Calculated properties

Task: estimate the HSE06 result for ilmenite NiTiO₃ (space group R3̄, no. 148) ([11̄00] axis strained uniaxially by +1.5%) (remark: not the ground state).
Answer: lattice parameter a 5.072 Å, lattice parameter c 13.74 Å, ρ 5.086 g/cm³, average nearest-neighbor distance 1.896 Å, minimum first-shell coordination distance d_min of Ni 2.045 Å and maximum distance from Ni to its first-shell neighbors 2.121 Å
Experiment gives unstrained NiTiO3 (R-3) a = 5.03, c = 13.79 Å. Experiment gives unstrained NiTiO3 (hexagonal, R-3) a density of 5 g/cm³ (298 K).

Task: estimate the WC result for ordered Zr₀.₂₅Ti₀.₇₅S₂ (space group R3̄m, no. 166) (remark: doubtful: it includes the strain energy of another functional's geometry).
Answer: E_form -1.50 eV atom⁻¹

Q: What does PBEsol0 give for B₇P₂Bi₃Sb₂ (space group R3m, no. 160)?
A: The calculated minimum direct band gap is 1.480 eV.

Task: estimate the WC result for CrMo2Pt6Zn3 (space group Cmmm) (remark: not the ground state).
Answer: D(E) averaged from about 0.4 eV below to about 0.4 eV above EF 0.580 states/eV per atom, DOS spin polarization near EF 29.05 % and max. atomic spin moment ms 2.694 μ_B

Q: What does PBEsol give for YNiZn₄ (space group P6̄m2, no. 187)?
A: The E_form is -0.36 eV atom⁻¹.

Q: What does SCC-DFTB (tight binding) give for fcc Ag ([111] axis strained uniaxially by +0.8%)?
A: The average volume per atom is 19.3 Å^3/atom.
When unstrained Ag (Fm-3m) is measured, the volume is 16.87 Å³/atom (diffraction).

Task: estimate the PBEsol result for GaAl₅N₆ (space group P31m, no. 157) (remark: without LO-TO splitting).
Answer: highest optical phonon frequency at Γ 719 cm⁻¹

Task: estimate the HSE06 result for δ-Pd2Al3 (space group P-3m1) (+2% biaxial strain in the (11-20) plane, other dimensions held).
Answer: lowest zone-center optical phonon frequency (negative if imaginary) 133.2 cm⁻¹

Task: estimate the PET-OMat-S (machine-learned potential) result for Pr₂Co₃CuB₄ (space group C222, no. 21).
Answer: E_form -0.34 eV atom⁻¹

Task: estimate the PBEsol result for TiMoGe (space group Pmm2).
Answer: average volume per atom 15.3 Å^3/atom

Q: What does WC give for Zr₄TiIn (space group P4/mmm, no. 123)?
A: The D(E) averaged from about 0.2 eV below to about 0.2 eV above EF is 1.250 states/eV per atom.

Q: What does PET-OMat-S (machine-learned potential) give for ordered Sn₀.₅Ge₂Si₀.₅N₄ (space group R3m, no. 160) (remark: without LO-TO splitting)?
A: The highest optical phonon frequency at Γ is 788 cm⁻¹.

Task: estimate the HSE06 result for zinc-blende ZnO ([110] axis strained uniaxially by -2.4%).
Answer: average volume per atom 11.8 Å^3/atom
As measured, unstrained ZnO (P63mc) has a volume of 11.90 Å³/atom (293 K, diffraction).

Q: What does PBEsol give for Ca2Ta2O7 (space group Fd-3m) (-1.5% uniaxial strain along [111])?
A: The ε(0) is 63.7.
When unstrained Ca2Ta2O7 (monoclinic weberite polytype) is measured, the static permittivity is 22.6 (ceramic, microwave frequency, corrected for porosity).

Q: What does LDA give for ordered AlP₀.₅As₀.₂₅Sb₀.₂₅ (space group Amm2, no. 38) ((001) plane strained biaxially by +1.5%)?
A: The E_strained − E_unstrained is 3.411 meV per atom and the average in-plane stress (tensile positive) is 1.601 GPa.

Task: estimate the HSE06 result for NaBrF₂ (space group P6₃/mmc, no. 194).
Answer: calculated bandgap 3.18 eV

Q: What does HSE06 give for VCoGe (space group P6₃/mmc, no. 194) ((0001) plane strained biaxially by -2.4%)?
A: The lowest zone-center optical phonon frequency (negative if imaginary) is -98.67 cm⁻¹.

Task: estimate the MGGAC result for MgZn2S3 (space group Imm2) (on the lattice of MgZn2Se3).
Answer: calculated bandgap 3.04 eV

Task: estimate the HSE06 result for Zn₃GaN₄ (space group P4̄3m, no. 215).
Answer: bulk modulus B0 147 GPa

Q: What does GW (G₀W₀@r2SCAN) give for ZrSiC₂ (space group P3m1, no. 156) ((0001) plane strained biaxially by +2.4%, remaining dimensions unchanged)?
A: The calculated minimum direct band gap is 1.466 eV.

Task: estimate the PET-OMat-S (machine-learned potential) result for AgCu₂PS₄ (space group Pmn2₁, no. 31) ((001) plane strained biaxially by -0.8%).
Answer: E_strained − E_unstrained 0.995 meV per atom and average in-plane stress (tensile positive) -1.052 GPa

Q: What does HSE06 give for Ga5P2As3 (space group I-4m2)?
A: The calculated bandgap is 1.91 eV.
As measured, GaAs0.6P0.4 (alloy, F-43m) has a band gap of 1.91 eV (300 K).

Q: What does rVV10 give for ScSbSeTe2 (space group C2/m)?
A: The CBM effective mass is 0.63 mₑ.

Q: What does PBEsol give for HfTeF₂ (space group R3m, no. 160)?
A: The average volume per atom is 15.8 Å^3/atom.